How well do first-principles methods describe C10H7Br5O2 (Cc)?

### Volume
| source | value | notes |
|---|---|---|
| measured | 14.30 Å³/atom | 90 K, diffraction |
| r²SCAN+rVV10 | 13.83 Å³/atom | calculated |